Q: What does vdW-DF2 give for monoclinic Nb$_{2}$CuTl$_{3}$Se$_{12}$ (P2$_{1}$/c)?
A: The ΔE$_{f}$ is -0.47 eV/atom.

Task: estimate the rev-vdW-DF2 result for tetragonal LaC$_{2}$ (I4/mmm).
Answer: V/N 16.8 Å³ per atom
In experiments on it, the volume is 16.95 Å³/atom (diffraction).

Q: What does r2SCAN0 give for orthorhombic Fe$_{2}$Ca$_{2}$O$_{5}$ (Pnma)?
A: The theoretical lowest direct bandgap is 4.82 eV.

Q: What does BLYP give for chalcopyrite SnZnAs$_{2}$?
A: The longitudinal sound speed is 4.06 km/s, the v$_{T}$ is 2.40 km/s and the θ$_{Debye}$ is 258 K.
Measurements on it find a transverse speed of sound of 2.49 km/s and a Debye temperature of 271 K (chalcopyrite).

Q: What does HSE06 with spin-orbit coupling give for orthorhombic InI (Cmcm) (cell and ions relaxed in r2SCAN+rVV10)?
A: The theoretical lowest direct bandgap is 1.53 eV.

Q: What does OFR2 give for c-Hf$_{3}$N$_{4}$?
A: The theoretical E$_{gap}$ is 1.15 eV.
Experimentally, it has a band gap of 1.8 eV (at an unstated temperature, by x-ray absorption and emission).

Task: estimate the r2SCAN+U+rVV10 result for tetragonal MoVO$_{5}$ (P4/n).
Answer: spin moment at the V site 0.67 Bohr magnetons
Measurements on it find an ordered moment of 0.41 μB (for V, 2 K, neutron powder diffraction).

Task: estimate the B3LYP result for melilite-type MgSr$_{2}$Si$_{2}$O$_{7}$ (using the r²SCAN-relaxed structure).
Answer: theoretical lowest direct bandgap 7.00 eV

Q: What does PBE+D3 give for diamond-cubic Ge (Fd-3m)?
A: The transverse optical phonon frequency at the Γ point is 285 cm-1 and the LO(Γ) frequency is 285 cm-1.
Measurements on it find a zone-centre TO phonon of 298 cm⁻¹ (diamond, 300 K, Raman) and a zone-centre LO phonon of 298 cm⁻¹ (diamond, 290 K).

Q: What does B3LYP give for orthorhombic Na$_{2}$SiO$_{3}$ (Cmc2$_{1}$)?
A: The unit-cell parameter a is 10.562 Å, the b-axis length is 6.108 Å and the unit cell dimension c is 4.849 Å.
In experiments on Na2SiO3 (Cmc21), a = 10.43, b = 6.02, c = 4.81 Å (diffraction, on the paper's own axes).

Q: What does BLYP give for orthorhombic InSmBa$_{2}$Te$_{5}$ (Cmc2$_{1}$)?
A: The V/N is 41.0 Å³ per atom.
As measured, it has a volume of 35.76 Å³/atom (153 K, diffraction).

Task: estimate the revPBE result for Eu (Im-3m).
Answer: spin moment at the Eu site 7.13 Bohr magnetons
Experiment gives Eu (bcc, Im-3m) an ordered moment of 5.9 μB (for Eu, neutron diffraction).

Q: What does PBE+D3 give for LiF?
A: The isotropic shear modulus is 54.6 GPa, the orientation-averaged Young's modulus is 132 GPa, the isotropic Poisson ratio ν is 0.206, the stiffness matrix element C11 is 132 GPa, the stiffness matrix element C12 is 46.0 GPa and the stiffness matrix element C13 is 46.0 GPa.
Experiment gives it a shear modulus of 45.8 GPa (single crystal, geometric mean [C44(C11-C12)/2]^1/2 from single-crystal stiffnesses), a Young's modulus of 116 GPa (cubic, 293 K, polycrystal average from single-crystal data), a Poisson's ratio of 0.225, a C11 of 112 GPa (rocksalt) and a C12 of 46 GPa (cubic, single crystal, 298 K).

Q: What does r2SCAN0 give for monoclinic CrNaSi$_{2}$O$_{6}$ (C2/c)?
A: The theoretical lowest direct bandgap is 6.61 eV.

Q: What does MS2 give for antifluorite Be$_{2}$B?
A: The isotropic shear modulus is 103 GPa, the orientation-averaged Young's modulus is 251 GPa, the isotropic Poisson ratio ν is 0.225, the stiffness matrix element C11 is 245 GPa, the stiffness matrix element C12 is 106 GPa and the stiffness matrix element C13 is 106 GPa.
Measurements on Be2B (Fm-3m) find a shear modulus of 123 GPa (ceramic, ultrasonic velocity).

Q: What does r2SCANh give for cubic AlHfAu$_{2}$ (Fm$\bar{3}$m)?
A: The ΔE$_{f}$ is -0.54 eV/atom.

Task: estimate the HSEsol result for orthorhombic CuTe.
Answer: V/N 22.2 Å³ per atom
Experiment gives CuTe (Pmmn) a volume of 21.37 Å³/atom (diffraction).

Task: estimate the DFT (r2SCAN) result for cubic CoSb$_{3}$ (Im$\bar{3}$).
Answer: isotropic shear modulus 65.8 GPa, orientation-averaged Young's modulus 159 GPa, stiffness matrix element C12 37.6 GPa, stiffness matrix element C13 37.6 GPa, stiffness matrix element C44 57.1 GPa and stiffness matrix element C66 57.1 GPa
Experimentally, it has a shear modulus of 60 GPa (skutterudite, 298 K, 99% dense) and a Young's modulus of 148 GPa (ultrasound and nanoindentation).

Q: What does r2SCAN+D4 give for Ag2WO4 (Pnn2)?
A: The ΔE$_{f}$ is -1.43 eV/atom.
Measurements on Ag2WO4 (phase not stated) find a formation enthalpy of -221.2 kcal/mol (298 K).

Task: estimate the PBE+D3 result for Pr2Te4O11 (C2/c).
Answer: V/N 15.5 Å³ per atom
Measurements on Pr2Te4O11 (C2/c) find a volume of 14.89 Å³/atom (diffraction).

Task: estimate the DFT-LDA result for 8H hexagonal perovskite Ta$_{3}$Ba$_{4}$LiO$_{12}$.
Answer: ε(0) 35.7
As measured, Ta3Ba4LiO12 (8H) has a static permittivity of 28 (polycrystal, 298 K).

Q: What does DFT-LDA give for Ni2Mo3O8 (P63mc)?
A: The spin moment at the Ni site is 1.22 Bohr magnetons.
Experiment gives it an ordered moment of 1.1 μB (hexagonal, polar honeycomb M2Mo3O8 type, single crystal, for Ni, 2 K, single-crystal neutron diffraction).

Q: What does vdW-DF-cx give for hematite (Fe$_{2}$O$_{3}$) (remark: in its own antiferromagnetic order)?
A: The net spin moment is 0.00 Bohr magnetons per atom.
When it is measured, the saturation moment per atom is 0.002 μB (α (hematite), in a saturating field, along perpendicular to [111], weak ferromagnetic moment of canted antiferromagnet).

Q: What does G0W0@HSE06 give for HgCl (I4/mmm) (on the r2SCAN+rVV10 structure)?
A: The theoretical lowest direct bandgap is 4.77 eV.